Computed values

| Formula | Symmetry | Theory | Result | expt. |
|---|---|---|---|---|
| strontium thiocyanate (Sr(SCN)2) | No. 12 | DFT-r2SCAN | ion-clamped dielectric constant 3.09; frequency of the softest optical mode at the Brillouin-zone center -11 1/cm; wavenumber of the highest vibrational mode at the Brillouin zone center with TO–LO splitting 2136 1/cm | - |
| Sr2HfZrO6 | No. 14 | DFT-HSE06 | ion-clamped dielectric constant 3.94; frequency of the softest optical mode at the Brillouin-zone center 91 1/cm; wavenumber of the highest vibrational mode at the Brillouin zone center with TO–LO splitting 808 1/cm; average polar-mode frequency ⟨ω⟩ 162 1/cm | - |
| BaCuScTe3 | No. 63 | DFT-r2SCAN | ion-clamped dielectric constant 9.61 | - |
| scandium tantalate (ScTaO4) | No. 30 | DFT-r2SCAN | ion-clamped dielectric constant 4.73; frequency of the softest optical mode at the Brillouin-zone center 138 1/cm; wavenumber of the highest vibrational mode at the Brillouin zone center with TO–LO splitting 856 1/cm; average polar-mode frequency ⟨ω⟩ 241 1/cm | - |
| NbO2(OCN) | No. 7 | DFT-r2SCAN | ion-clamped dielectric constant 3.87; min. optical phonon freq. 38 1/cm; wavenumber of the highest vibrational mode at the Brillouin zone center with TO–LO splitting 2388 1/cm; total bandwidth of hyperbolic dispersion 708 1/cm | - |
| Cs5CuI4 | P4/m | DFT-r2SCAN | ion-clamped dielectric constant 3.64 | - |
| KScOsO6 | No. 216 | DFT-r2SCAN | ion-clamped dielectric constant 6.17; min. optical phonon freq. 106 1/cm; wavenumber of the highest vibrational mode at the Brillouin zone center with TO–LO splitting 913 1/cm; refractive index for light polarised along the slowest principal axis 2.48; largest principal value of Z*(Sc) 6.71 e | - |
| Bi2S3 | R-3m | DFT-r2SCAN | ion-clamped dielectric constant 11.49 | Bi2S3 (orthorhombic, Pnma): electronic permittivity 10.9 |
| LiAuAs2I8 | C2 | DFT-r2SCAN | ion-clamped dielectric constant 5.56; frequency of the softest optical mode at the Brillouin-zone center 15 1/cm; wavenumber of the highest vibrational mode at the Brillouin zone center with TO–LO splitting 246 1/cm | - |
| Hf2N2Se | No. 71 | DFT-r2SCAN | ion-clamped dielectric constant 7.47; frequency of the softest optical mode at the Brillouin-zone center 55 1/cm; wavenumber of the highest vibrational mode at the Brillouin zone center with TO–LO splitting 713 1/cm; average polar-mode frequency ⟨ω⟩ 146 1/cm | - |
| chalcopyrite copper gallium disulfide | No. 122 | DFT-r2SCAN | ion-clamped dielectric constant 7.43; frequency of the softest optical mode at the Brillouin-zone center 84 1/cm; wavenumber of the highest vibrational mode at the Brillouin zone center with TO–LO splitting 389 1/cm | electronic permittivity 6.15 (chalcopyrite) |
| KLaS2 | R-3m | DFT-r2SCAN | ion-clamped dielectric constant 4.39 | - |
| lithium tetrahydroborate (LiBH4) | No. 9 | DFT-r2SCAN | ion-clamped dielectric constant 2.51; frequency of the softest optical mode at the Brillouin-zone center 81 1/cm; wavenumber of the highest vibrational mode at the Brillouin zone center with TO–LO splitting 2504 1/cm; average polar-mode frequency ⟨ω⟩ 155 1/cm | - |
| gamma-tellurium dioxide | No. 19 | DFT-r2SCAN | ion-clamped dielectric constant 4.56; frequency of the softest optical mode at the Brillouin-zone center 54 1/cm; wavenumber of the highest vibrational mode at the Brillouin zone center with TO–LO splitting 818 1/cm; average polar-mode frequency ⟨ω⟩ 132 1/cm | TeO2 (alpha, tetragonal paratellurite, P41212): electronic permittivity 5.38 (single crystal, along c, 300 K, FT-IR reflectance) |
| Bi(CO3)F | No. 62 | DFT-HSE06 | ion-clamped dielectric constant 2.92; frequency of the softest optical mode at the Brillouin-zone center 23 1/cm; wavenumber of the highest vibrational mode at the Brillouin zone center with TO–LO splitting 1584 1/cm | - |
| ordered Hf0.5Zr0.5O2 | No. 88 | DFT-r2SCAN | ion-clamped dielectric constant 4.90; frequency of the softest optical mode at the Brillouin-zone center 74 1/cm; wavenumber of the highest vibrational mode at the Brillouin zone center with TO–LO splitting 735 1/cm; average polar-mode frequency ⟨ω⟩ 86 1/cm | - |
| RbNaMg2F6 | P4mm | DFT-r2SCAN | ion-clamped dielectric constant 2.01; min. optical phonon freq. 59 1/cm; wavenumber of the highest vibrational mode at the Brillouin zone center with TO–LO splitting 573 1/cm; polar coupling factor 1/ε(∞) − 1/ε(0) 0.427 | - |
| matlockite-type lanthanum oxychloride | - | DFT-r2SCAN | ion-clamped dielectric constant 4.04; frequency of the softest optical mode at the Brillouin-zone center 115 1/cm; wavenumber of the highest vibrational mode at the Brillouin zone center with TO–LO splitting 535 1/cm; minimum principal static dielectric constant εs,min 11.08 | - |
| Rb2NaBiF6 | No. 14 | DFT-r2SCAN | ion-clamped dielectric constant 2.25; frequency of the softest optical mode at the Brillouin-zone center 36 1/cm; wavenumber of the highest vibrational mode at the Brillouin zone center with TO–LO splitting 461 1/cm; average polar-mode frequency ⟨ω⟩ 87 1/cm | - |
| KNaTi2O5 | No. 8 | DFT-r2SCAN | ion-clamped dielectric constant 3.40 | - |
| praseodymium sesquioxide (Pr2O3) | No. 115 | DFT-r2SCAN | ion-clamped dielectric constant 4.18; frequency of the softest optical mode at the Brillouin-zone center 105 1/cm; wavenumber of the highest vibrational mode at the Brillouin zone center with TO–LO splitting 567 1/cm; average polar-mode frequency ⟨ω⟩ 140 1/cm | - |
| In2TeSeCl2 | No. 8 | DFT-r2SCAN | ion-clamped dielectric constant 5.05 | - |
| LiNbWO6 | No. 146 | DFT-r2SCAN | ion-clamped dielectric constant 5.13; frequency of the softest optical mode at the Brillouin-zone center 127 1/cm; wavenumber of the highest vibrational mode at the Brillouin zone center with TO–LO splitting 985 1/cm; average polar-mode frequency ⟨ω⟩ 168 1/cm | - |
| CsTl(NO3)2 | No. 160 | DFT-r2SCAN | ion-clamped dielectric constant 2.55; frequency of the softest optical mode at the Brillouin-zone center 39 1/cm; wavenumber of the highest vibrational mode at the Brillouin zone center with TO–LO splitting 1428 1/cm | - |
| RbAuSe | No. 63 | DFT-r2SCAN | ion-clamped dielectric constant 4.58 | - |
| Bi2GaReO8 | No. 38 | DFT-r2SCAN | ion-clamped dielectric constant 3.74; frequency of the softest optical mode at the Brillouin-zone center -99 1/cm; wavenumber of the highest vibrational mode at the Brillouin zone center with TO–LO splitting 993 1/cm | - |
| KDyTi2O6 | No. 26 | DFT-r2SCAN | ion-clamped dielectric constant 5.34; frequency of the softest optical mode at the Brillouin-zone center 95 1/cm; wavenumber of the highest vibrational mode at the Brillouin zone center with TO–LO splitting 837 1/cm; average polar-mode frequency ⟨ω⟩ 150 1/cm | - |
| LuBeF5 | No. 85 | DFT-r2SCAN | ion-clamped dielectric constant 2.04; frequency of the softest optical mode at the Brillouin-zone center 51 1/cm; wavenumber of the highest vibrational mode at the Brillouin zone center with TO–LO splitting 906 1/cm | - |
| actinium oxychloride (AcOCl) | No. 129 | DFT-r2SCAN | ion-clamped dielectric constant 3.80 | - |
| LiSiBO4 | I-4 | DFT-r2SCAN | ion-clamped dielectric constant 2.62 | - |
| InSbSe3 | R3m | DFT-r2SCAN | ion-clamped dielectric constant 12.93; min. optical phonon freq. 38 1/cm; wavenumber of the highest vibrational mode at the Brillouin zone center with TO–LO splitting 208 1/cm; refractive index for light polarised along the slowest principal axis 3.90; ⟨Z*⟩(In) 3.96 e | - |
| Au3AsSe3 | No. 161 | DFT-r2SCAN | ion-clamped dielectric constant 11.03 | - |